Within GFN1-xTB (tight binding), ordered Si0.5Sn0.5 (Fm-3m) ((001)-plane biaxial strain: +0.75%) is found to have a mean atomic volume of 20 Å^3/atom.
Within optB88-vdW, PbGaCu6 (Pmm2) (uniaxial strain ε = -2% along [100]) is found to have a mean atomic volume of 14 Å^3/atom.
Measurements on unstrained ZnS (16-layer polytype, P63mc) find a volume of 19.78 Å³/atom (diffraction). Within PBE, ZnS (P3m1) ((0001)-plane biaxial strain: +1.2%) is found to have a mean atomic volume of 21 Å^3/atom.
Ag2Ni (Immm) was studied in EAM (force field), where its mean atomic volume equals 15 Å^3/atom.
When unstrained BN (P63/mmc) is measured, the volume is 9.04 Å³/atom (diffraction). Within LDA, BN (P6_3/mmc) ((0001)-plane biaxial strain: +1%) is found to have a mean atomic volume of 9 Å^3/atom.
RuFeCr2N (P4/mmm) (under 1.5 GPa) was studied in PBEsol, where its mean atomic volume equals 10 Å^3/atom.
In the lab, unstrained PdSe2 (Pbca) shows a volume of 21.20 Å³/atom (diffraction). Within rVV10, cubic PdSe2 ((001)-plane biaxial strain: +3%) is found to have a mean atomic volume of 22 Å^3/atom.
PbAuPr (P6_3/mmc) was studied in PBE, where its mean atomic volume equals 27 Å^3/atom.
Within PBE+U, Pt5La3EuAs8 (Amm2) is found to have a mean atomic volume of 22 Å^3/atom.
ordered Mg0.875Zn0.125O (P2/m) (under 4.5 GPa) was studied in PBE, where its mean atomic volume equals 9 Å^3/atom.
Within PW91, hexagonal ZnLiSb is found to have a mean atomic volume of 21 Å^3/atom.
TiWO5 (Pmn21) was studied in PBE, where its mean atomic volume equals 14 Å^3/atom.
CuCo (Cmmm) was studied in EAM (force field), where its mean atomic volume equals 11 Å^3/atom.
Within PET-MAD-S 1.6 (machine-learned potential), HgCd2S2Se (P3m1) ((0001)-plane biaxial strain: +0.8%) is found to have a mean atomic volume of 27 Å^3/atom.
When SnCaO3 (Pm-3m) is measured, the volume is 12.28 Å³/atom (diffraction). Within PW91, cubic SnCaO3 is found to have a mean atomic volume of 13 Å^3/atom.
ordered Nb0.8Ta0.2N (R-3m) was studied in LDA, where its mean atomic volume equals 10 Å^3/atom.
Within PBEsol, BC2N (P222_1) ((010)-plane biaxial strain: -2.4%) is found to have a mean atomic volume of 6 Å^3/atom.
GeC (P3m1) ((0001)-plane biaxial strain: -4.5%) was studied in SevenNet-l3i5+D3(BJ) (machine-learned potential), where its mean atomic volume equals 11 Å^3/atom.
Zn3S2Te (I-4m2) ((001)-plane biaxial strain: -3%) was studied in SevenNet-0 (machine-learned potential), where its mean atomic volume equals 23 Å^3/atom.
ScCuSi (P-62m) was studied in PBEsol, where its mean atomic volume equals 15 Å^3/atom.
As measured, ZrSiO4 (I41/amd) has a volume of 10.90 Å³/atom (diffraction). ZrSiO4 (Cmmm) was studied in PBE, where its mean atomic volume equals 11 Å^3/atom.
Within PET-OMAD-S (machine-learned potential), HfW3O8 (P2/m) is found to have a mean atomic volume of 11 Å^3/atom.
In the lab, Cd3P2 (Pn-3m) shows a volume of 22.25 Å³/atom (diffraction). Cd3P2 (Ia-3) was studied in PBE, where its mean atomic volume equals 24 Å^3/atom.
Within MACE-MPA-0 (machine-learned potential), Ir3PtGeSi3 (Pm) (uniaxial strain ε = +2.4% along [010]) is found to have a mean atomic volume of 15 Å^3/atom.